| Formula | Space group | System | experimental value | Theory | Remark | Result |
|---|---|---|---|---|---|---|
| hexagonal β-CuCNS | - | -3% uniaxial strain along [11-20] | unstrained CuCNS (P63mc): band gap = 3.6 eV | DD-r²SCANH | - | calculated E_g 4.00 eV |
| C4H9PO4S | Pc | +3% uniaxial strain along [001], other dimensions held | - | HSE06+D3(BJ) | - | calculated E_g 5.41 eV |
| C4Se6 | P2_1/c | - | - | rVV10 | - | shortest center-to-vertex distance in the C coordination polyhedron 1.359 angstrom; distance from carbon to the furthest atom in its first coordination sphere 1.905 angstrom |
| ordered Mg0.375Hg0.625S0.875Se0.125 | P3m1 | - | - | HSE06 hybrid DFT | - | calculated E_g 0.57 eV |
| AuCu2InSn4 | P-3m1 | - | - | MACE-MPA-0 (machine-learned potential) | - | lowest zone-center optical phonon frequency (negative if imaginary) 38.62 cm⁻¹ |
| TiMo3Ge8 | Pm | - | - | MS-B86bl | doubtful: it includes the strain energy of another functional's geometry | ΔH_f -0.25 eV per atom |
| ordered LiMg0.5Cd0.5P | P-4m2 | - | - | PBEsol+D3(BJ) | - | ΔH_f -0.62 eV per atom |
| HgGa4As4Se | R3m | +1.2% uniaxial strain along [1-100] | - | HSE06 hybrid DFT | - | calculated smallest direct gap 0.910 eV; total energy per atom referenced to zero strain 1.031 meV atom⁻¹; uniaxial stress σ (positive in tension) 1.235 GPa |
| NbNi2Al8 | Immm | +4.5% biaxial strain in the (100) plane, other dimensions held | - | r²SCAN+rVV10 | - | total energy per atom referenced to zero strain 46.70 meV atom⁻¹; mean biaxial stress (tension positive) 10.30 GPa |
| Cr2Cu5Ni | I4/mmm | on the lattice of Cr2Co5Ni | - | HSE06 hybrid DFT | - | magnetic moment per atom 1.16 Bohr magnetons per atom |
| C18H12N2O2 | P-1 | - | - | DFT-LDA | doubtful: it includes the strain energy of another functional's geometry | ΔH_f -0.17 eV per atom |
| Mg2FeH6 | Fm-3m | +6.75% shear strain between [110] and [001] | - | MACE-MPA-0 (machine-learned potential) | - | total energy per atom referenced to zero strain 6.543 meV atom⁻¹; shear stress 4.326 GPa |
| BiNbO4 | Cmc2_1 | - | BiNbO4 (P-1): volume = 13.55 Å³/atom (diffraction) | HSE06 hybrid DFT | - | atomic volume 13.9 Å^3/atom |
| Ru2NiSnSi2 | P4/mmm | - | - | DFT (PBEsol) | without LO-TO splitting | ω_max(Γ) 389 cm⁻¹ |
| ordered W0.5Mo2.5Al | P-4m2 | - | - | HSEsol | - | calculated E_g 0.00 eV |
| Ru2Co3Ni | Pm | at 4.5 GPa | - | r2SCAN meta-GGA | - | atomic volume 11.6 Å^3/atom |
| Y3In3ZrTe8 | R-3m | - | - | DFT (PBEsol) | - | shear modulus (VRH average) 21.94 GPa; Hill-averaged Young's modulus 52.17 GPa; second-order elastic constant C11 57.12 GPa; second-order elastic constant C12 12.00 GPa; second-order elastic constant C13 15.85 GPa; second-order elastic constant C33 50.12 GPa |
| HgCuBrI | P3m1 | - | - | r2SCAN meta-GGA | - | D_calc 6.075 g/cm3; mean nearest-neighbour (NN) spacing 2.594 angstrom; unit-cell edge length a 4.218 angstrom; cell parameter along the c axis 8.353 angstrom; ⟨d⟩ from the Hg site to its 4 NNs 3.092 angstrom |
| GdAu2Ge2 | I4/mmm | - | - | DFT (PBEsol) | - | ΔH_f -0.55 eV per atom |
| ZrGeSiN4 | Imma | +1% biaxial strain in the (001) plane | - | MACE-MPA-0 (machine-learned potential) | - | total energy per atom referenced to zero strain 2.063 meV atom⁻¹; mean biaxial stress (tension positive) 2.990 GPa |
| ordered Cd0.6Hg0.4S | Imm2 | -0.75% biaxial strain in the (001) plane | - | Stillinger-Weber (force field) | - | atomic volume 24.8 Å^3/atom |
| InTe | Pm-3m | at 3 GPa | InTe (Fm-3m) at ambient pressure: volume = 29.22 Å³/atom (diffraction) | DFT (PBEsol) | - | atomic volume 25.7 Å^3/atom |
| GaBP2 | P-4m2 | - | - | PBEsol+D3(BJ) | - | lowest zone-center optical phonon frequency (negative if imaginary) 150.9 cm⁻¹ |
| Zr4HfSiN2 | P-6m2 | - | - | r2SCAN meta-GGA | - | D_calc 7.467 g/cm3; mean nearest-neighbour (NN) spacing 2.462 angstrom; unit-cell edge length a 3.250 angstrom; cell parameter along the c axis 14.58 angstrom; ⟨d⟩ from the Zr site to its 3 NNs 2.279 angstrom |